Computed values

- Sc5ZrCo4 (P4/mmm): DFT-r2SCAN logarithmic derivative of the magnetic moment with respect to volume 1.57, incompressibility K 90.1 GPa
- C6H6IN (P32): r2SCAN+rVV10 electron eff. mass (ab plane) 6.9 mₑ, c-axis electron effective mass 1.8 mₑ
- Pd2PtZn5 (I4/mmm): DFT-r2SCAN mean Bader effective charge Q_B of Pd -0.48 e, mean Bader effective charge Q_B of Pt -1.08 e, mean Bader effective charge Q_B of Zn 0.41 e
- Ac6OsO12 (R-3): DFT-r2SCAN site-resolved magnetic moment (Os) 0.91 Bohr magnetons
- Zn2Fe(PO4)2 (P-1): r2SCAN+U energy above hull (E_hull) 5 meV/atom, mass density 3.97 g/cm³
- Th2Al7 (Pbam): DFT-r2SCAN Im ε_inter at ħω = 3 eV 14, Im ε_inter at ħω = 5 eV 7.7
- Ge7Si9 (P1): DFT-r2SCAN effective mass of electrons 0.32 mₑ
- Gd3Zn11 (Immm): DFT-r2SCAN logarithmic derivative of the magnetic moment with respect to volume 0.05, incompressibility K 81.6 GPa
- TiPd12Ag3 (P4/mmm): DFT-r2SCAN spontaneous magnetization 0.029 T, spin polarisation P(E_F) -7 %
- LiTl2PaS4 (P2/m): r2SCAN+rVV10 energy above hull (E_hull) 0.0 meV/atom, atomization energy per atom 4.45 eV/atom, mass density 6.55 g/cm³, formation energy per atom including spin-orbit coupling -1.229 eV/atom
- CuScS2 (R3m): DFT-r2SCAN mean Bader atomic volume of copper 13.8 Å³, mean Bader atomic volume of scandium 10.0 Å³, mean Bader atomic volume of sulfur 25.1 Å³
- NaRu2P2 (I4/mmm): DFT-r2SCAN worst-axis ρ_0λ 15.4 ×10⁻¹⁶ Ω m²
- RbCaFe2Br8 (P-1): r2SCAN+U+rVV10 effective mass of electrons 50.00 mₑ
- MnPt4Cu (P21/m): DFT-r2SCAN total DOS at the Fermi energy calculated with SOC 0.63 per eV per atom, E_coh with spin-orbit coupling 4.96 eV/atom
- CeAuSn (P6_3mc): DFT-r2SCAN volume per atom 25.4 Å³/atom [experiment: volume 24.89 Å³/atom (diffraction)]
- YIr3B2 (P6/mmm): DFT-r2SCAN (remark: metallic, and in good metals electrons carry most of the heat) carrier thermal conductivity at 300 K according to the Wiedemann–Franz law 15 W m-1 K-1, B/G 1.97, longitudinal wave speed c_L 5.57 km/s, sound velocity v_T (shear mode) 3.07 km/s, mean sound speed 3.42 km/s, Debye temperature 429 K, κ_ph,min 1.2 W m-1 K-1